DFT results

DFT-LDA gives Pd2Ta in Immm an atomic volume of 14.9 A^3/atom. Experiment gives it a volume of 15.36 Å³/atom (diffraction).

r2SCAN meta-GGA predicts that Mg2Ir3Si in P63/mmc has a shear elastic modulus of 69 GPa and an E of 186 GPa.